First-principles data

Formula & Space group & System & experiment & Functional & Remark & Result \\
\hline
NbSi4C5 & I-4 & - & - & PBEsol & - & lowest optical phonon at the zone centre (negative if imaginary) 153.9 cm⁻¹ \\
9R-RuBaO3 & R-3m & ε_[0001] = -1.6%, uniaxial & unstrained RuBaO3 (9-layer polytype, R-3m): highest zone-centre phonon 625 cm⁻¹ (single crystal, 300 K, Raman scattering) & r2SCAN & without LO-TO splitting & top optical phonon 654 cm⁻¹ \\
Sn3Ga3AuCu2Zr3 & P-1 & - & - & LDA & - & density of states within about 0.4 eV of the Fermi level 0.386 states/eV per atom \\
BiZrMg & P4/nmm & - & - & HSE06 & - & density of states within about 0.4 eV of the Fermi level 0.324 states/eV per atom \\
K4InI4Br & Cm & - & - & PBEsol & doubtful & mean electron mass 0.40 electron masses \\
NbCu3 & P4/nmm & on the lattice of NbAu3 & - & PET-OMat-S (machine-learned potential) & - & lowest optical phonon at the zone centre (negative if imaginary) 34.96 cm⁻¹ \\
ordered Mg0.5Zn0.5GeAs2 & Pc & - & - & optB88-vdW & doubtful: it includes the strain energy of another functional's geometry & energy of formation -0.19 eV per atom \\
Ti3S3Se2Te & R3 & - & - & PBEsol & - & density of states within about 0.2 eV of the Fermi level 0.332 states/eV per atom \\
YAuO2 & P6_3/mmc & - & - & rSCAN & - & calculated band gap 0.00 eV \\
ZnMg5O6 & R32 & under biaxial strain of +1% in the (0001) plane & - & PBEsol & without LO-TO splitting & top optical phonon 542 cm⁻¹ \\
LaRh2Zn3 & P6/mmm & -1% uniaxial strain along [1-100] & - & PET-MAD-S 1.6 (machine-learned potential) & - & energy relative to the unstrained cell 0.283 meV/atom; uniaxial stress, positive in tension -0.528 GPa \\
La3CdO & Pm-3m & - & - & HSE06 & doubtful & density of states within about 0.2 eV of the Fermi level 0.539 states/eV per atom \\
InGa3Te3S & P3m1 & at 2 GPa & - & DD-PBE0 & - & calculated band gap 0.93 eV \\
ZnMnLa6N2 & I4/mmm & - & - & HSE03 & doubtful & shear modulus (Hill average) 27.82 GPa; Young's modulus (Hill average) 69.55 GPa; highest zone-centre vibration of the computed cell 356.5 cm⁻¹; Poisson's ratio (Hill average) 0.250; longitudinal speed of sound in a polycrystal 3.616 km/s; transverse speed of sound in a polycrystal 2.087 km/s \\
Mo2VTa & C2/m & - & - & optB88-vdW & - & volume 15.8 Å³ per atom \\
ordered Zn0.25Mg0.75Se0.25Te0.75 & Pmm2 & - & - & r²SCAN+D4 & - & volume 30.2 Å³ per atom \\
Rh2LaGeP & I4mm & - & - & optB88-vdW & - & density of states within about 0.2 eV of the Fermi level 0.669 states/eV per atom \\
SnAuNi & I4/mmm & - & - & r2SCAN & - & lowest optical phonon at the zone centre (negative if imaginary) 62.90 cm⁻¹ \\
ordered Cs1.5K0.5Te & P-4m2 & - & - & r2SCAN & without LO-TO splitting & top optical phonon 89 cm⁻¹ \\
Ga4CO4 & I-4 & - & - & r2SCAN & doubtful & hole mass (harmonic mean over directions) 1.133 m_e \\
SrCdAsI & R-3m & +1% biaxial strain in the (0001) plane & - & CAM-B3LYP & doubtful: the k-mesh, or the interpolation on it, may be too coarse & calculated smallest direct gap 4.263 eV \\
Co2PtNiSi2 & P-4m2 & - & - & r2SCAN & - & density of states within about 0.4 eV of the Fermi level 0.566 states/eV per atom \\
TaPt & P4/nmm & +1.5% biaxial strain in the (100) plane & - & HSE06 & - & volume 16.8 Å³ per atom \\
Y2Co2In & Immm & - & - & PBEsol & - & volume 19.1 Å³ per atom \\
Y5In & P4/mmm & - & - & r2SCAN & - & elastic constant C33 54.22 GPa; elastic constant C44 37.61 GPa; Poisson's ratio (Hill average) 0.287; longitudinal speed of sound in a polycrystal 3.819 km/s; transverse speed of sound in a polycrystal 2.087 km/s; elastic Debye temperature 220.0 K \\
ZrMg2O4 & Pbam & - & - & SevenNet-l3i5 (machine-learned potential) & - & volume 11.9 Å³ per atom \\
NiK4P2S8 & P-1 & - & - & PBEsol & - & shear modulus (Hill average) 7.04 GPa; Young's modulus (Hill average) 18.21 GPa; Poisson's ratio (Hill average) 0.293; longitudinal speed of sound in a polycrystal 3.216 km/s; transverse speed of sound in a polycrystal 1.738 km/s \\
Cd3SnSSe3 & R3m & - & - & SevenNet-l3i5 (machine-learned potential) & - & volume 24.0 Å³ per atom \\
SnInAg & P4_2/mmc & - & - & PET-MAD-S 1.6 (machine-learned potential) & - & bulk modulus 58 GPa \\
ZnNaCl3 & Cmc2_1 & - & - & r²SCAN+D3(BJ) & without LO-TO splitting & top optical phonon 332 cm⁻¹ \\
InScY2O & P4/mmm & - & - & PBEsol & - & volume 19.8 Å³ per atom \\
RhW & Pmma & under biaxial strain of +2.4% in the (010) plane & - & PET-OMat-S (machine-learned potential) & - & energy relative to the unstrained cell 27.30 meV/atom; mean in-plane stress, positive in tension 12.13 GPa \\